{"formula": "rhombohedral barium lead hydride (BaPbH₆)", "sg": "#166", "xc": "WC", "average volume per atom [A^3/atom]": 13}
{"formula": "tetragonal barium titanium oxide (Ba₃TiO₅)", "sg": "#140", "xc": "r2SCAN", "average volume per atom [A^3/atom]": 18}
{"formula": "trigonal SnO₂ (stannic oxide)", "sg": "#152", "xc": "LDA", "average volume per atom [A^3/atom]": 14, "measured": "SnO2 (P42/mnm): volume = 11.92 Å³/atom (diffraction)"}
{"formula": "cubic Pd₂Si (dipalladium silicide)", "sg": "#225", "case": "+0.5% biaxial strain in the (001) plane", "xc": "BLYP", "average volume per atom [A^3/atom]": 17, "measured": "unstrained Pd2Si (P-62m): volume = 13.94 Å³/atom (diffraction)"}
{"formula": "orthorhombic lithium iron fluoride (LiFeF₃)", "sg": "#36", "case": "+2.4% biaxial strain in the (001) plane", "xc": "LDA", "average volume per atom [A^3/atom]": 10}
{"formula": "Sr2IrO4", "sg": "I4/mmm", "case": "at 1.5 GPa", "xc": "PBE", "average volume per atom [A^3/atom]": 14, "measured": "Sr2IrO4 (I41/acd) at ambient pressure: volume = 13.89 Å³/atom (diffraction)"}
{"formula": "orthorhombic strontium vanadium silver oxide (Sr₂V₃Ag₂O₁₀)", "sg": "#42", "xc": "PBE+U", "average volume per atom [A^3/atom]": 13}
{"formula": "cubic Zr₃Tl intermetallic", "sg": "#223", "xc": "r2SCAN", "average volume per atom [A^3/atom]": 23}
{"formula": "monoclinic W₄S₇Te", "sg": "#8", "case": "-0.8% uniaxial strain along [100]", "xc": "PET-MAD-S 1.6+D3(BJ) (machine-learned potential)", "average volume per atom [A^3/atom]": 19}
{"formula": "monoclinic HfTiO₄ (hafnium titanate)", "sg": "#12", "case": "+3% uniaxial strain along [010]", "xc": "PBEsol", "average volume per atom [A^3/atom]": 13}
{"formula": "monoclinic ruthenium cobalt silicide (RuCo₃Si₈)", "sg": "#12", "xc": "revTPSS", "average volume per atom [A^3/atom]": 13}
{"formula": "trigonal chromium tungsten hafnium nitride (Cr₂WHfN₄)", "sg": "#156", "xc": "r2SCAN", "remark": "doubtful", "average volume per atom [A^3/atom]": 10}
{"formula": "rhombohedral Mn₃TeO₆ (trimanganese tellurate)", "sg": "#148", "xc": "PBE+U", "average volume per atom [A^3/atom]": 13, "measured": "volume = 12.11 Å³/atom (293 K, diffraction)"}
{"formula": "monoclinic beryllium cadmium mercury telluride (BeCd₂HgTe₄)", "sg": "#6", "xc": "PBE", "average volume per atom [A^3/atom]": 32}
{"formula": "hexagonal LaY intermetallic", "sg": "#187", "case": "+1.2% biaxial strain in the (0001) plane", "xc": "LDA", "average volume per atom [A^3/atom]": 32}
{"formula": "trigonal Pd₉In₂Sn intermetallic", "sg": "#164", "xc": "PET-OMat-S (machine-learned potential)", "average volume per atom [A^3/atom]": 16}
{"formula": "Hg4Ga4SSe7", "sg": "P3m1", "xc": "r²SCAN+D3(BJ)", "average volume per atom [A^3/atom]": 25}
{"formula": "cubic LiZn intermetallic", "sg": "#221", "xc": "PBEsol", "average volume per atom [A^3/atom]": 14, "measured": "LiZn (Fd-3m): volume = 15.14 Å³/atom (diffraction)"}
{"formula": "monoclinic Sn₃Ge₄Si₃", "sg": "#8", "case": "+2% biaxial strain in the (11-20) plane", "xc": "PET-MAD-S 1.6 (machine-learned potential)", "average volume per atom [A^3/atom]": 26}
{"formula": "ZrSi5C6", "sg": "P3m1", "xc": "GFN1-xTB (tight binding)", "average volume per atom [A^3/atom]": 12}
{"formula": "tetragonal CdHgBr₂I₂", "sg": "#115", "xc": "PET-OMAD-S+D3(BJ) (machine-learned potential)", "average volume per atom [A^3/atom]": 33}
{"formula": "Cd5MnSe2Te4", "sg": "Cm", "xc": "MACE-MPA-0 (machine-learned potential)", "average volume per atom [A^3/atom]": 34}
{"formula": "hexagonal Co₂Cu₃Al₃ intermetallic", "sg": "#187", "xc": "MACE-MPA-0 (machine-learned potential)", "average volume per atom [A^3/atom]": 13}
{"formula": "Ge2Ga2Te5", "sg": "P-3m1", "case": "+2.4% biaxial strain in the (0001) plane", "xc": "rev-vdW-DF2", "average volume per atom [A^3/atom]": 27}